Calculated properties

formula & symmetry & system & method & remark & result & experiment \\
\hline
Cu6FeGeS8 & F-43m & -2.4% biaxial strain in the (001) plane & DFT (PBE) & - & magnetic moment per atom 0.2 Bohr magnetons per atom & - \\
Au$_{4}$MnO$_{12}$V$_{3}$ & Cm & - & PBE+U & - & volume 14 Å3/atom & - \\
WS2 & Fd-3m & - & DFT (PBE) & - & volume 18 Å3/atom & WS2 (R3m): volume = 17.74 Å³/atom (diffraction) \\
CuK$_{5}$S$_{3}$ & P-62m & - & PET-MAD-S 1.6+D3(BJ) (machine-learned potential) & without LO-TO splitting & ω$_{max}$(Γ) 287 cm-1 & - \\
AlB$_{5}$N$_{6}$ & Amm2 & - & DFT-LDA & - & volume 10 Å3/atom & - \\
CoAuAg2 & Pmm2 & - & DFT (PBE) & doubtful & average Fermi velocity 2.517 10⁵ m/s & - \\
MnWO4 & P2/c & no spin & DFT (PBEsol) & - & energy referenced to the solution from a ferromagnetic initial guess 1002 meV per Mn atom & - \\
NbSTe & F-43m & - & DFT (r2SCAN) & - & volume 25 Å3/atom & - \\
SmTiCo11 & Imm2 & - & DFT (PBE) & - & formation enthalpy -0.1 eV per atom & - \\
ordered Al$_{0.75}$Ga$_{0.25}$Bi & P-43m & +1% biaxial strain in the (001) plane & DFT (PBE) & - & strain energy 1.105 meV per atom; average in-plane stress (tensile positive) 0.549 GPa & - \\
ordered Mg$_{0.25}$Cd$_{0.25}$Zn$_{0.5}$S & P3m1 & +2% biaxial strain in the (0001) plane, other dimensions held & SevenNet-0 (machine-learned potential) & - & strain energy 7.262 meV per atom; average in-plane stress (tensile positive) 2.489 GPa & - \\
ordered Sn$_{0.5}$Ge$_{0.5}$O & - & 2D form, +2.4% uniaxial strain along a shortest lattice vector, other dimensions held & DFT (PBEsol) & - & electron affinity 2.6 eV & - \\
ordered Si$_{0.5}$Sn$_{0.5}$ & F-43m & - & DFT (PBEsol) & - & formation enthalpy 0.1 eV per atom & - \\
BiFe$_{2}$La$_{2}$Zn$_{3}$ & Cmcm & - & DFT (PBE) & - & a-axis length 4.532 Å; unit cell dimension b 16.55 Å; cell parameter along the c axis 9.160 Å & - \\
AsB$_{6}$N$_{5}$ & Cm & - & DFT-LDA & - & formation enthalpy -1.0 eV per atom & - \\
C11b NbSi$_{2}$ & - & - & DFT (PBEsol) & - & volume 14 Å3/atom & NbSi2 (P6222): volume = 14.60 Å³/atom (diffraction) \\